Simulation summary

| Crystal | Symmetry | Theory | Reuss bulk modulus at 300 K by r2SCAN [GPa] | experiment |
|---|---|---|---|---|
| Zn$_{3}$MgSe$_{4}$ | #121 | r²SCAN, Reuss's bound at 300 K | 59.0 | - |
| Al$_{2}$CaSi$_{6}$O$_{16}$ | #1 | r²SCAN, Reuss's bound at 300 K | 59.3 | - |
| Zr$_{7}$Hf | #71 | r²SCAN, Reuss's bound at 300 K | 93.7 | - |
| Heusler TiFe$_{2}$Si | - | r²SCAN, Reuss's bound at 300 K | 243.9 | - |
| Cs2Li2TiO4 | P-1 | r²SCAN, Reuss's bound at 300 K | 30.3 | - |
| CaO3 | Aea2 | r²SCAN, Reuss's bound at 300 K | 74.4 | - |
| Ni$_{2}$Hf$_{3}$Si$_{3}$ | #63 | r²SCAN, Reuss's bound at 300 K | 173.1 | - |
| α-Al$_{4}$SiC$_{4}$ | - | r²SCAN, Reuss's bound at 300 K | 173.7 | bulk modulus = 182 GPa (powder, 295 K, energy-dispersive synchrotron X-ray diffraction to 6 GPa) |
| columbite Nb$_{2}$MgO$_{6}$ | - | r²SCAN, Reuss's bound at 300 K | 143.5 | - |
| L21 TiCo$_{2}$Si | - | r²SCAN, Reuss's bound at 300 K | 209.4 | - |